tellurium(IV) oxide (TeO$_2$) (space group Pnma, orthorhombic) by DFT-r2SCAN (remark: without LO-TO splitting) → highest phonon wavenumber at q = 0 (without LO–TO splitting) 796 cm^-1 [measured: TeO2 (alpha-TeO2 tetragonal, P41212): highest zone-centre phonon 784 cm⁻¹ (single crystal, polarized Raman)]